[HSE] zinc blende CdSe: calculated widest gap near the Fermi level = 1.562 eV, calculated gap between filled and empty levels = 1.562 eV [measured: band gap 1.7 eV (zincblende, 300 K)]
[GGA-PBE] Zn5MgO6 (space group No. 156), N_O defect (site 3 of 6), 5.56% N: calculated widest gap near the Fermi level = 1.050 eV, calculated gap between filled and empty levels = 0.000 eV
[PBE0+D3(BJ)] Hf3N2O3 (space group No. 63), C_N defect, 12.5% C: calculated widest gap near the Fermi level = 2.538 eV, calculated gap between filled and empty levels = 1.844 eV
[HSE06@PBE] Zn2SiO4 (space group I-42d), Ag substituting for Zn, 1 in 8: calculated widest gap near the Fermi level = 2.275 eV, calculated gap between filled and empty levels = 1.448 eV, net spin moment of the cell = 1 μB, largest spin moment on one atom = 0.393 μB [measured: undoped Zn2SiO4 (willemite, R-3): band gap 5.4 eV]
[DFT-LDA] Ga3In4P6As (space group No. 8), neutral v_In defect (site 2 of 4), 28-atom cell: calculated widest gap near the Fermi level = 0.450 eV, calculated gap between filled and empty levels = 0.000 eV
[HSE06@PBE] pyrite-type CdSe2 (space group No. 205), neutral v_Se defect, 24-atom cell: calculated widest gap near the Fermi level = 1.397 eV, calculated gap between filled and empty levels = 1.397 eV
[HSE06@PBE] ferroelectric orthorhombic ZrO2: calculated widest gap near the Fermi level = 5.929 eV, calculated gap between filled and empty levels = 5.929 eV [measured: ZrO2 (phase not stated): band gap 5.8 eV]
[revTPSS] ordered Al0.75In0.25N (space group No. 221), neutral v_Al defect, 32-atom cell: calculated widest gap near the Fermi level = 2.698 eV, calculated gap between filled and empty levels = 0.000 eV
[HSE03] K2GeF6 (space group No. 147), neutral v_K defect, 27-atom cell: calculated widest gap near the Fermi level = 8.095 eV, calculated gap between filled and empty levels = 0.000 eV, net spin moment of the cell = 1 μB, largest spin moment on one atom = 0.101 μB
[PBE+D3(BJ)] HfSSe (space group P3m1), neutral Hf vacancy (site 1 of 4), 36-atom cell: calculated widest gap near the Fermi level = 0.204 eV, calculated gap between filled and empty levels = 0.204 eV
[DFT-LDA] BP (space group No. 187), neutral B_i defect, 36-atom cell: calculated widest gap near the Fermi level = 0.206 eV, calculated gap between filled and empty levels = 0.000 eV [measured: undoped BP (F-43m): band gap 2.0 eV (300 K)]
[vdW-DF-cx] Mo2AlKO8 (space group No. 164), neutral Mo_i defect, 36-atom cell: calculated widest gap near the Fermi level = 1.800 eV, calculated gap between filled and empty levels = 0.441 eV
[r²SCAN+D3(BJ)] Bi2OS2, Sn_Bi defect (4-fold site) in a sheet, 1 in 8: calculated widest gap near the Fermi level = 0.398 eV, calculated gap between filled and empty levels = 0.000 eV
[PBE+D3(BJ)] ordered SnS1.25Se0.5Te0.25 (space group No. 8), neutral v_S defect (site 3 of 4), 24-atom cell: calculated widest gap near the Fermi level = 0.310 eV, calculated gap between filled and empty levels = 0.310 eV
[HSE06+D4] rosiaite-type CaSb2O6, N_O defect, 16.7% N: calculated widest gap near the Fermi level = 2.954 eV, calculated gap between filled and empty levels = 2.954 eV, net spin moment of the cell = 1 μB, largest spin moment on one atom = 0.714 μB [measured: undoped CaSb2O6 (layered structure, P-31m): band gap 3.6 eV]
[PBE+D3(BJ)] ordered GaTe0.25Se0.625S0.125 (space group No. 6), neutral S_i defect, 32-atom cell: calculated widest gap near the Fermi level = 0.684 eV, calculated gap between filled and empty levels = 0.684 eV
[GGA-PBEsol] TaLi5O5 (space group No. 12), neutral Ta_i defect, 33-atom cell: calculated widest gap near the Fermi level = 1.554 eV, calculated gap between filled and empty levels = 0.000 eV
[PBEsol+D3] kochkarite (Bi4PbTe7): calculated widest gap near the Fermi level = 0.272 eV, calculated gap between filled and empty levels = 0.272 eV [measured: band gap 0.2 eV]
[GGA-PBE] corundum-type In2O3, Sn_In defect, 1 in 16: calculated widest gap near the Fermi level = 1.118 eV, calculated gap between filled and empty levels = 0.000 eV [measured: undoped In2O3 (corundum (α), R-3c): optical gap 3.7 eV]
[r²SCAN] ordered Hf0.75Ti0.25O2 (space group No. 121): calculated widest gap near the Fermi level = 3.791 eV, calculated gap between filled and empty levels = 3.791 eV
[GGA-PBEsol] ordered AlSe0.5S0.5, Bi_S defect in a sheet, 1 in 8: calculated widest gap near the Fermi level = 1.126 eV, calculated gap between filled and empty levels = 0.265 eV
[optB88-vdW] YLa3O6 (space group No. 6), F_O defect (site 1 of 6), 8.33% F: calculated widest gap near the Fermi level = 3.680 eV, calculated gap between filled and empty levels = 0.000 eV
[PBEsol0] ordered PbS0.5Se0.5 (space group No. 166): calculated widest gap near the Fermi level = 1.432 eV, calculated gap between filled and empty levels = 1.432 eV [measured: PbS0.5Se0.5 (alloy, Fm-3m): band gap 0.33 eV (300 K)]
[HSEsol] AlMnO3 (space group No. 2), N_O defect (site 2 of 3), 1 in 18: calculated widest gap near the Fermi level = 2.445 eV, calculated gap between filled and empty levels = 2.445 eV, net spin moment of the cell = 1 μB, largest spin moment on one atom = 3.275 μB
[optB88-vdW] Sn3Zn2O8 (space group No. 186), Al_Zn defect (4-fold site), 1 in 4: calculated widest gap near the Fermi level = 1.131 eV, calculated gap between filled and empty levels = 0.000 eV
[PBE+D3(BJ)] Al6PAs2Sb3 (space group No. 156): calculated widest gap near the Fermi level = 0.515 eV, calculated gap between filled and empty levels = 0.515 eV
[PBE+U] InCu2ScO4 (space group No. 10), neutral In_Sc defect, 32-atom cell: calculated widest gap near the Fermi level = 1.179 eV, calculated gap between filled and empty levels = 1.179 eV
[HSE] stannite Cu2CdSnS4 (space group I-42m), neutral Cd-on-S antisite, 32-atom cell (remark: doubtful): calculated widest gap near the Fermi level = 0.348 eV [measured: undoped Cu2CdSnS4 (I-42m): band gap 1.38 eV]
[DFT-LDA] GeSe2, Al_Ge defect in a sheet, 12.5% Al: calculated widest gap near the Fermi level = 0.652 eV, calculated gap between filled and empty levels = 0.000 eV
[vdW-DF-cx] tetragonal HfSrO3, Y_Sr defect, 1 in 6: calculated widest gap near the Fermi level = 4.269 eV, calculated gap between filled and empty levels = 0.000 eV [measured: undoped HfSrO3 (cubic perovskite, Pm-3m): band gap 6.1 eV]
[HSE06@PBE] scheelite SrWO4 (space group I41/a), P substituting for O, 1 in 16: calculated widest gap near the Fermi level = 1.831 eV, calculated gap between filled and empty levels = 1.366 eV, net spin moment of the cell = 1 μB, largest spin moment on one atom = 0.260 μB
[r²SCAN] SiO2 (space group No. 182), neutral v_Si defect, 36-atom cell: calculated widest gap near the Fermi level = 4.407 eV, calculated gap between filled and empty levels = 0.071 eV [measured: undoped SiO2 (hexagonal, P3121): band gap 8.9 eV (direct)]